Calculated properties

* tetragonal Sr2TiN2Cl2 in I4/mmm, tetragonal: DFT-PBEsol lattice constant a 4.082 Å, lattice parameter c 14.94 Å, density 4.297 g/cm^3, mean NN distance 2.369 Å
* In3Se2S in Cm: PBE+D3(BJ) lattice constant a 16.63 Å, unit-cell parameter b 3.986 Å, lattice parameter c 12.39 Å, density 5.225 g/cm^3, mean NN distance 2.599 Å, lattice parameter β (conventional cell) 124.2 deg
* monoclinic ordered Ta0.25Nb0.75P in C2, monoclinic, (010)-plane biaxial strain: +3%: DFT-PBEsol lattice constant a 4.833 Å, unit-cell parameter b 11.00 Å, lattice parameter c 4.833 Å, density 7.547 g/cm^3, mean NN distance 2.531 Å, shortest Nb–neighbor distance in the first coordination shell 2.530 Å
* orthorhombic scandium niobium silicide ScNbSi4 in F222, orthorhombic: DFT-PBEsol lattice constant a 4.910 Å, unit-cell parameter b 8.402 Å, lattice parameter c 8.752 Å, density 4.603 g/cm^3, mean NN distance 2.589 Å
* trigonal ordered MoS0.25Se0.25Te1.5 in P3m1, trigonal, (0001)-plane biaxial strain: +0.8%: r²SCAN+rVV10 lattice constant a 3.494 Å, lattice parameter c 27.55 Å, density 7.186 g/cm^3, mean NN distance 2.650 Å, shortest S–neighbor distance in the first coordination shell 2.470 Å, maximum first-shell bond length around sulfur 2.470 Å
* α-B in R-3m: DFT-r2SCAN lattice constant a 4.900 Å, lattice parameter c 12.52 Å, density 2.483 g/cm^3, mean NN distance 1.720 Å [measured: a = 4.908, c = 12.567 Å (α-rhombohedral, hexagonal axes); B (β, R-3m): density = 2.34 g/cm³ (single crystal, 293 K)]
* hexagonal bismuth vanadium telluride BiVTe4 in P-6m2, hexagonal: PBE+D3(BJ) lattice constant a 3.631 Å, lattice parameter c 14.25 Å, density 7.861 g/cm^3, mean NN distance 2.927 Å
* monoclinic lanthanum scandium tantalum oxide LaScTa2O8 in Cm, monoclinic, +1% strain applied along the [100] axis: DFT-PBEsol lattice constant a 15.11 Å, unit-cell parameter b 3.888 Å, lattice parameter c 5.476 Å, density 6.971 g/cm^3, mean NN distance 1.982 Å, shortest Ta–neighbor distance in the first coordination shell 1.836 Å
* VHfS2Se2, 2D sheet, uniaxial ε = +1% along the shortest lattice translation: DFT-PBEsol lattice constant a 3.491 Å, unit-cell parameter b 5.991 Å, mean NN distance 2.449 Å, thickness t measured between outermost atomic centres 3.087 Å, shortest Hf–neighbor distance in the first coordination shell 2.480 Å, maximum first-shell bond length around hafnium 2.659 Å
* 4H-SiC in P63mc, +0.75% biaxial strain in the (0001) plane: DFT-PBE lattice constant a 3.117 Å, lattice parameter c 10.11 Å, density 3.129 g/cm^3, mean NN distance 1.903 Å, shortest Si–neighbor distance in the first coordination shell 1.900 Å, maximum first-shell bond length around silicon 1.906 Å [measured: unstrained SiC (4-layer polytype, P63mc): density = 3.2 g/cm³ (ceramic, sintered, mixed 4H/6H, powder with 1.69 wt% O); unstrained SiC (4H, P63mc): a = 3.073, c = 10.05 Å]
* MnCoPdNi in Pmmm: DFT-PBE lattice constant a 3.677 Å, unit-cell parameter b 3.706 Å, lattice parameter c 3.727 Å, density 9.120 g/cm^3, mean NN distance 2.610 Å
* cubic In-Bi compound InBi in F-43m, cubic: DFT-PBEsol lattice constant a 6.702 Å, density 7.144 g/cm^3, mean NN distance 2.902 Å, shortest Bi–neighbor distance in the first coordination shell 2.902 Å, maximum first-shell bond length around bismuth 2.902 Å
* tetragonal ordered HgSe0.8Te0.2 in I-4m2, tetragonal, -2% strain applied along the [001] axis: DFT-PBEsol lattice constant a 4.450 Å, lattice parameter c 30.13 Å, density 8.050 g/cm^3, mean NN distance 2.676 Å, shortest Te–neighbor distance in the first coordination shell 2.786 Å, maximum first-shell bond length around tellurium 2.786 Å
* monoclinic NbS2Cl2 in C2/m, monoclinic, -3.6% strain applied along the [001] axis: PBE+D3(BJ) lattice constant a 6.200 Å, unit-cell parameter b 11.12 Å, lattice parameter c 6.361 Å, density 3.659 g/cm^3, mean NN distance 2.322 Å, shortest Nb–neighbor distance in the first coordination shell 2.484 Å [measured: NbS2Cl2 (C2/m): a = 6.278, b = 11.091, c = 6.693 Å (crystal structure determination, on the paper's own axes); unstrained NbS2Cl2 (monoclinic, C2/m): density = 3.45 g/cm³ (X-ray density)]
* BaSrRu2O6 in P4/mmm, -4.5% biaxial strain in the (001) plane: DFT-PBE lattice constant a 3.830 Å, lattice parameter c 8.468 Å, density 6.992 g/cm^3, mean NN distance 2.114 Å, shortest Sr–neighbor distance in the first coordination shell 2.708 Å, maximum first-shell bond length around strontium 2.804 Å
* hexagonal Si3P4 in P63/m, hexagonal, at a pressure of 4 GPa: DFT-PBE lattice constant a 9.632 Å, lattice parameter c 3.634 Å, density 2.368 g/cm^3, mean NN distance 2.229 Å, shortest P–neighbor distance in the first coordination shell 2.229 Å, maximum first-shell bond length around phosphorus 2.236 Å
* cubic lithium cobalt boride Li2Co3B in P4332, cubic: DFT-PBE lattice constant a 6.299 Å
* monoclinic vanadium chromium tantalum carbide V2CrTa3C6 in C2/m, monoclinic, (100)-plane biaxial strain: +2.4%: DFT-PBEsol lattice constant a 9.838 Å, unit-cell parameter b 3.135 Å, lattice parameter c 8.776 Å, density 10.43 g/cm^3, mean NN distance 2.136 Å, shortest Cr–neighbor distance in the first coordination shell 2.110 Å
* orthorhombic TiVGe2Si2 in F222, orthorhombic: DFT-r2SCAN lattice constant a 4.785 Å, unit-cell parameter b 8.294 Å, lattice parameter c 8.548 Å, density 5.878 g/cm^3, mean NN distance 2.536 Å
* trigonal barium strontium titanium oxide Ba2SrTi3O9 in P3m1, trigonal, +1% strain applied along the [1-100] axis: DFT-PBE lattice constant a 5.727 Å, lattice parameter c 7.011 Å, density 5.464 g/cm^3, mean NN distance 2.051 Å, shortest Ti–neighbor distance in the first coordination shell 1.845 Å, maximum first-shell bond length around titanium 1.910 Å
* spinel CdCr2O4 in Fd-3m, cubic, ferromagnetic: DFT-r2SCAN lattice constant a 8.637 Å, density 5.782 g/cm^3, mean NN distance 2.030 Å [measured: CdCr2O4 (H1_1 (spinel type), Fd-3m): a = 8.6 Å (diffraction); CdCr2O4 (cubic, Fd-3m): density = 5.79 g/cm³ (290 K)]
* tetragonal copper gallium oxide CuGaO2 in P4mm, tetragonal: PBE+D3(BJ) lattice constant a 3.937 Å, density 5.559 g/cm^3, mean NN distance 1.996 Å [measured: CuGaO2 (R-3m): density = 6.034 g/cm³ (X-ray)]
* orthorhombic Nb4CN3 in Pmm2, orthorhombic: DFT-PBE lattice constant a 3.014 Å, unit-cell parameter b 11.02 Å, lattice parameter c 5.213 Å, density 8.161 g/cm^3, mean NN distance 2.202 Å
* monoclinic ordered HgS0.5Se0.5 in Cm, monoclinic, (010)-plane biaxial strain: +1.6%: DFT-PBEsol lattice constant a 15.95 Å, unit-cell parameter b 4.174 Å, lattice parameter c 7.483 Å, density 7.724 g/cm^3, mean NN distance 2.590 Å, shortest S–neighbor distance in the first coordination shell 2.564 Å
* tetragonal ordered Zr0.5Ti0.5O2 in I-4m2, tetragonal, (001)-plane biaxial strain: -2%: DFT-PBEsol lattice constant a 3.808 Å, lattice parameter c 10.43 Å, density 4.460 g/cm^3, mean NN distance 1.969 Å, shortest Ti–neighbor distance in the first coordination shell 1.948 Å, maximum first-shell bond length around titanium 1.984 Å [measured: unstrained Zr0.5Ti0.5O2 (orthorhombic, Pbcn): density = 5.15 g/cm³ (theoretical density from unit cell)]
* Mo3Mn3IrPt in Pm, +1.5% biaxial strain in the (001) plane: DFT (LDA) lattice constant a 5.416 Å, unit-cell parameter b 4.275 Å, lattice parameter c 5.328 Å, density 13.06 g/cm^3, mean NN distance 2.531 Å, shortest Mo–neighbor distance in the first coordination shell 2.475 Å
* monoclinic ordered Cd0.5Zn0.5ClBr in Cm, monoclinic: r²SCAN+D3(BJ) lattice constant a 12.38 Å, unit-cell parameter b 3.773 Å, lattice parameter c 6.559 Å, density 4.530 g/cm^3, mean NN distance 2.552 Å, lattice parameter β (conventional cell) 102.3 deg
* epsilon-TaN in P-62m, hexagonal, (0001)-plane biaxial strain: +2%: DFT-PBEsol lattice constant a 5.280 Å, lattice parameter c 2.868 Å, density 14.03 g/cm^3, mean NN distance 2.099 Å, shortest N–neighbor distance in the first coordination shell 2.063 Å, maximum first-shell bond length around nitrogen 2.171 Å [measured: unstrained TaN (ε, hexagonal, P-62m): a = 5.191, c = 2.906 Å, density = 13800 kg/m³, or 13.8 g/cm³]
* monoclinic Nb6As5P in C2, monoclinic, (001)-plane biaxial strain: +2%: DFT-PBEsol lattice constant a 4.937 Å, unit-cell parameter b 11.76 Å, lattice parameter c 7.609 Å, density 7.653 g/cm^3, mean NN distance 2.575 Å, shortest As–neighbor distance in the first coordination shell 2.580 Å
* Cd2HgF6 in Immm, -2% biaxial strain in the (100) plane: DFT (LDA) lattice constant a 3.891 Å, unit-cell parameter b 5.260 Å, lattice parameter c 11.13 Å, density 7.862 g/cm^3, mean NN distance 2.269 Å, shortest Cd–neighbor distance in the first coordination shell 2.260 Å
* orthorhombic Zr2TiNbC2Si2 in Pmm2, orthorhombic: DFT-r2SCAN lattice constant a 3.127 Å, unit-cell parameter b 5.969 Å, lattice parameter c 6.602 Å, density 5.435 g/cm^3, mean NN distance 2.297 Å, shortest C–neighbor distance in the first coordination shell 2.146 Å
* trigonal lanthanum lutetium oxide LaLuO3 in P3m1, trigonal, +1% strain applied along the [0001] axis: DFT-PBEsol lattice constant a 3.739 Å, lattice parameter c 5.931 Å, density 8.368 g/cm^3, mean NN distance 2.273 Å, shortest Lu–neighbor distance in the first coordination shell 2.153 Å, maximum first-shell bond length around lutetium 2.191 Å